When MgMnAu₂ (space group No. 225) is calculated with r2SCAN, the maximum local moment m_max is 4.23 Bohr magnetons, the magnetization is 0.74 T, the Fermi-level spin polarization magnitude is 26 % and the E(lowest non-FM order) − E(FM) is 14 meV per magnetic atom.
When RbLi₂YF₆ (space group No. 13) is calculated with r2SCAN, the heat of formation is -3.59 eV per atom.
We ran r2SCAN on RbVF₆ (space group No. 148) (no spin) and found that its density is 3.25 g/cm³ and its atomization energy per atom is 4.41 eV per atom.
When SrTi₂Bi₂O (space group No. 123) is calculated with r2SCAN, the maximum local moment m_max is 0.53 Bohr magnetons, the magnetization is 0.00 T, the Fermi-level spin polarization magnitude is 0.0 % and the E(lowest non-FM order) − E(FM) is -24 meV per magnetic atom.
When Cs₂ZrCl₆ (space group No. 225) is calculated with G₀W₀@r2SCAN, the calculated minimum direct gap minus fundamental gap from G0W0, excluding exciton binding is 0.02 eV.
When B2O3 (space group Cmcm) is calculated with HSE06, the calculated lowest direct bandgap is 7.62 eV.
We ran HSE06 on high-pressure hexagonal Li₂CO₃ and found that its calculated E_gap is 5.87 eV. As measured, Li2CO3 (C2/c) has an optical gap of 7.5 eV (roughly, between 7.1 and 7.6 eV by the onset's assumed shape, at 295 K, by reflection electron energy loss spectroscopy).
We ran r2SCAN on Cs₃Sb₇ (space group No. 186) and found that its density is 3.05 g/cm³, its formation energy with respect to competing phases is 30 meV per atom and its atomization energy per atom is 2.37 eV per atom.
We ran DD-r2SCANH with spin-orbit coupling on Li₂ZnI₄ (space group No. 82) and found that its calculated E_gap is 5.31 eV.
When GdMgAg (space group No. 189) is calculated with PBE, the shear modulus G is 17 GPa and the E-modulus is 46 GPa.
We ran LAK on NaLi₅P₂ (space group No. 123) and found that its heat of formation is -0.67 eV per atom.
When NbOBr₂ (space group No. 5) is calculated with PBE, the net magnetic moment μ is 0.00 Bohr magnetons per atom.
When PbYCl₅ (space group No. 9) is calculated with r2SCAN+rVV10, the calculated E_gap is 3.97 eV.
When LiVH₃ (space group No. 167) is calculated with r2SCAN, the E(lowest non-FM order) − E(FM) is -280 meV per magnetic atom.
When Li₂Be₆GeN₆ (space group No. 162) is calculated with r2SCAN, the calculated lowest direct bandgap is 1.37 eV.
When Heusler Ru₂VGa is calculated with r2SCAN, the heat of formation is -0.55 eV per atom.
We ran r2SCAN+U+rVV10 on cryolite-type Na₃MnF₆ (remark: the magnetic order is undecided) and found that its maximum local moment m_max is 3.29 Bohr magnetons, its magnetization is 0.38 T and its E(lowest non-FM order) − E(FM) is 0.0 meV per magnetic atom.
When Pd2MnPb (space group Fm-3m) is calculated with r2SCAN, the heat of formation is -0.31 eV per atom.
When Ba2TiReO6 (space group R-3m) (transition: Néel) is calculated with r2SCAN linear response, mean field, the mean-field T_N from linear-response exchange constants is 950 K.
We ran r2SCAN on WOsB₃ (space group No. 186) and found that its heat of formation is -0.26 eV per atom.
When Ti₂CF₂ (space group No. 164) is calculated with r2SCAN+rVV10, the density is 4.36 g/cm³, the formation energy with respect to competing phases is -31 meV per atom, the atomization energy per atom is 6.30 eV per atom and the DOS at EF is 0.39 per eV per atom.
When KC₈Br (space group No. 47) is calculated with r2SCAN+rVV10, the net magnetic moment μ is 0.00 Bohr magnetons per atom.
When double perovskite Nd₂CoMnO₆ is calculated with r2SCAN+U, the volume per atom is 11.6 Å^3/atom.
When KSrTiOsO₆ (space group No. 129) is calculated with r2SCAN+U, the heat of formation is -2.51 eV per atom.